Calculated properties

According to r2SCAN meta-GGA, Cu2ZnSnS4 (copper zinc tin sulfide) (I-42m) (-1.5% [100] uniaxial strain) has a volume of 19.7 Å³/atom. Experimentally, unstrained Cu2ZnSnS4 (I-4) has a volume of 20.02 Å³/atom (293 K, diffraction).
According to PET-OMat-S (machine-learned potential), chalcopyrite silver aluminium telluride has a volume of 31.5 Å³/atom. In the lab, AgAlTe2 (I-42d) shows a volume of 29.31 Å³/atom (diffraction).
According to MACE-MPA-0 (machine-learned potential), Cs2MgH4 (I4/mmm) has a volume of 19.5 Å³/atom. Experiment gives Cs2MgH4 (Pnma) a volume of 23.59 Å³/atom (diffraction).
According to r2SCAN meta-GGA, SrPtSb-type BaPtAs has a volume of 26.1 Å³/atom.
According to SevenNet-0 (machine-learned potential), NaMgAsO4 (I-4) has a volume of 15.9 Å³/atom.
According to PET-MAD-S 1.6+D3(BJ) (machine-learned potential), AuPS2 (Cm) has a volume of 21.8 Å³/atom.
At the SG4 level, MgPd2Au (C2/m) shows a volume of 15.5 Å³/atom.
According to MACE-MPA-0 (machine-learned potential), TaNbCo2Si2 (P-4m2) (under biaxial strain of +1.5% in the (001) plane) has a volume of 15.4 Å³/atom.
At the HSEsol level, CsRb2BiF6 (R3) (under biaxial strain of +1% in the (0001) plane) shows a volume of 23.1 Å³/atom.
According to r2SCAN+D4, Be2Zn2TeS3 (Cm) has a volume of 18.6 Å³/atom.
At the GFN1-xTB (tight binding) level, B5N3P2 (Imm2) shows a volume of 8.1 Å³/atom.
According to AM05, CaCu2GaSi (I4mm) has a volume of 16.6 Å³/atom.
According to HISS+SOC, Cd4Hg3S6Se (R3m) (at 2 GPa) has a volume of 24.8 Å³/atom.
According to DFT (PBEsol), Cs2PbBr2ClI (I4mm) has a volume of 44.2 Å³/atom.
According to DFT-LDA, Au3Pt (I4/mmm) has a volume of 16.2 Å³/atom.
At the DFT (PBEsol) level, Y3FeZn2 (P4/mmm) shows a volume of 20.7 Å³/atom.
According to MS1, Au3Cu (Pm-3m) has a volume of 15.6 Å³/atom. In experiments on Au3Cu (Pm-3m), the volume is 17.07 Å³/atom (diffraction).
At the r2SCAN-L level, GaBNP (P3m1) (at 2 GPa) shows a volume of 11.7 Å³/atom.
At the r2SCAN meta-GGA level, MgZnO2 (P4/mmm) (-1.5% [110] uniaxial strain) shows a volume of 9.5 Å³/atom.
According to MACE-MPA-0 (machine-learned potential), KRbAg2O4 (Amm2) has a volume of 21.2 Å³/atom.
At the DFT (PBEsol) level, VPSe (Immm) shows a volume of 14.8 Å³/atom.
At the optB88-vdW level, HfAu2 (I4/mmm) shows a volume of 18.6 Å³/atom.
According to HSE06 hybrid DFT, SrMgCu2Zn2 (P-3m1) has a volume of 20.2 Å³/atom.
According to DFT (PBEsol), CdZn3Te4 (R3m) has a volume of 29.4 Å³/atom.
At the PET-OMat-S (machine-learned potential) level, NbVAu2 (P4/mmm) shows a volume of 16.7 Å³/atom.
At the DFT (PBEsol) level, LaPtCu2 (R3m) shows a volume of 18.9 Å³/atom.
According to r2SCAN+D3(BJ), RbNaCdTe2 (I-4m2) has a volume of 34.0 Å³/atom.
At the DFT-LDA level, LaCu2Si3 (P6/mmm) shows a volume of 15.6 Å³/atom.
According to r2SCAN meta-GGA, Mg2C3 (magnesium sesquicarbide) (C2/m) (under biaxial strain of +3% in the (100) plane) has a volume of 11.2 Å³/atom.
At the HSE06+D3(BJ) level, Ga6Se5S (P3m1) (+1.6% uniaxial strain along [1-100]) shows a volume of 23.3 Å³/atom.
According to r2SCAN meta-GGA, Nb3Sb (Pm-3n) has a volume of 18.4 Å³/atom. Experiment gives it a volume of 18.24 Å³/atom (diffraction).
At the r2SCAN+D3(BJ) level, Hf2N2O (C2/m) shows a volume of 13.4 Å³/atom.